Computed values

According to a hydrogen-like model (on r2SCAN+rVV10's band mass), Ru on In's site in CdIn4As4S (R3m) (remark: a hydrogen-like estimate) has a depth of the defect donor level from the conduction band edge (HSE06 hybrid functional) of 0.00 eV and a HSE06-calculated depth ΔE of the deepest defect level from the closer of E_c and E_v of 0.00 eV.
According to DFT-r2SCAN, RhFeSr3O6 (R-3c, rhombohedral) has a ΔE_f of -2.34 eV atom⁻¹.
According to DFT-HSE06, byströmite (MgSb2O6) has a ΔE_f of -1.78 eV atom⁻¹. Measurements on it find a formation enthalpy of -1733 kJ/mol (at 298 K, from the Gibbs energy and entropy).
At the DFT-r2SCAN level, PdNiSi2(011) surface (Pmn21, orthorhombic) (no spin) shows a surface energy γ of 1.56 J m⁻².
According to r2SCAN+rVV10, half-Heusler PtScSb has a m_e* of 1.06 m_e.
At the DFT-r2SCAN level, In5CuRh6(100) surface (Cmmm, orthorhombic) shows a surface energy γ of 1.49 J m⁻².
At the DFT-r2SCAN level, Pt3Fe5 (P4/mmm, tetragonal) (remark: the magnetic order is undecided) shows a highest magnetic moment on any atom of 3.31 μ_B, a magnetic polarization J of 1.77 T, a magnitude of the spin polarisation of the Fermi-level density of states of 62 % and an energy by which FM order is favored over the best competing order of 2 meV per magnetic atom.
At the DFT-r2SCAN level, Al13Fe2(11-2) surface (P-1, triclinic) shows a WF of 4.05 eV.
According to DFT-r2SCAN, Mg5SrP4 (P-3m1, trigonal) has an atomic volume of 21.3 A^3/atom.
According to r2SCAN+rVV10, La2CaTe4(112) surface (I-42d, tetragonal) has a surface energy γ of 0.61 J m⁻².
At the DFT-r2SCAN level, Mo7W24Sc(111) surface (Fm-3m, cubic) shows a surface energy γ of 3.41 J m⁻².
According to DFT-r2SCAN, trirutile ZnSb2O6 has a density of 6.60 g cm⁻³, an energy relative to competing phases of -117 meV atom⁻¹ and an E_coh per atom of 4.23 eV atom⁻¹. Experiment gives it a density of 6.73 g/cm³ (ordoñezite, calculated from X-ray cell).
At the r2SCAN+U ΔSCF level, Ca4MgAl2Si3O14 (P1) (site: Ca1) shows a Stokes shift ΔS for Ce³⁺ ions of 0.32 eV.
According to r2SCAN+rVV10, InCd2Sc3 (P-3m1, trigonal) has a ΔE_f of -0.42 eV atom⁻¹.
At the DFT-r2SCAN level, Zn3La3Ge2SbO14 (P321, trigonal) shows a total magnetic moment per atom of 0.00 μB per atom.
At the the study of a defect (r2SCAN, against HSE06's band edges, with one trapped carrier's self-interaction removed) level, substitutional copper on the zinc site (Cu_Zn) in wurtzite-derived WZn3N4 shows an E_form (mid-gap Fermi level, growth conditions favoring the defect) of 2.07 eV and a formation energy of the defect on its preferred site (Fermi level at midgap, most favourable chemical potentials) of 2.07 eV.
At the r2SCAN+D4 level, ScSe2S (Cmcm, orthorhombic) shows a ΔE_f of -1.24 eV atom⁻¹.
At the the study of a defect (r2SCAN+rVV10, against HSE06's band edges) level, a hydrogen interstitial defect (H_i) in As2Te2S (R-3m, rhombohedral) shows an E_form (mid-gap Fermi level, growth conditions favoring the defect) of 1.20 eV.
At the HSEsol level, Zn24CdHg7Se32 (Cm, monoclinic) shows a ΔE_f of -0.73 eV atom⁻¹.
At the DFT-r2SCAN level, BiRh3Mg2 (P-3m1, trigonal) shows a density of 9.80 g cm⁻³, an energy relative to competing phases of 25 meV atom⁻¹, an E_coh per atom of 4.10 eV atom⁻¹ and an electronic density of states at the Fermi level N(E_F) of 0.39 per eV per atom.
At the RPBE level, the (0001) surface of In2BiTe (P-3m1) (remark: on (0001), C nearest to In, O to In and Te) shows an E_a(CO2(g) dissociative adsorption, RPBE) of 3.523 eV and a RPBE transition-state energy for CO2 dissociation of 3.52 eV.
At the DFT-r2SCAN level, Al2Mn (I4/mmm, tetragonal) (no spin) shows a calculated band gap of 0.00 eV.
According to DFT-r2SCAN, FeMn2Si(110) surface (F-43m, cubic) (remark: on (110), N next to Fe and Mn, H to Fe) has a dissociation barrier of adsorbed NH3 (r2SCAN) of 1.02 eV, a DFT-r2SCAN reaction barrier for NH3 dissociation starting from the free molecule and clean surface of 0.15 eV and a NH3 dissociation TS energy (r2SCAN) of 0.151 eV.
According to DFT-r2SCAN, TlLu3C (Pm-3m, cubic) has a total magnetic moment per atom of 0.00 μB per atom.
At the DFT-r2SCAN level, Ti5AuN4 (R-3m, rhombohedral) shows a rigidity modulus of 126 GPa and an elastic modulus (E) of 321 GPa.
According to DFT-PBEsol, Pd3Pb (Pm-3m) has a rigidity modulus of 54 GPa and an elastic modulus (E) of 147 GPa.
According to r2SCAN+rVV10, InEu3O(211) surface (Pm-3m, cubic) has a WF of 2.60 eV.
According to DFT-HSE06, NH4BAsO4F (Cc) has a calculated minimum direct band gap of 6.85 eV and a calculated E_g (with SOC) of 6.85 eV.
According to r2SCAN+rVV10, CsI5(110) surface (Cmcm, orthorhombic) has a surface energy γ of 0.15 J m⁻².
At the DFT-PBEsol level, L21 GaCu2Sc shows a ΔE_f of -0.41 eV atom⁻¹.
At the r2SCAN+rVV10 level, ordered Mg0.5Hg0.25Zn0.25Se (I-42m, tetragonal) shows a Wulff shape elongation of 1, a flatness of the equilibrium crystal habit of 1.01, a proportion of the equilibrium particle surface occupied by the dominant facet type of 65 %, an area-averaged γ of the equilibrium crystal shape (ECS) of 0.52 J m⁻², a formation energy ΔE_f for a 5 nm crystallite of -0.868 eV atom⁻¹ and a Wulff crystal sphericity of 0.91.
According to DFT-r2SCAN, Cu2KS3(100) surface (P21/c, monoclinic) has an IP of 3.12 eV.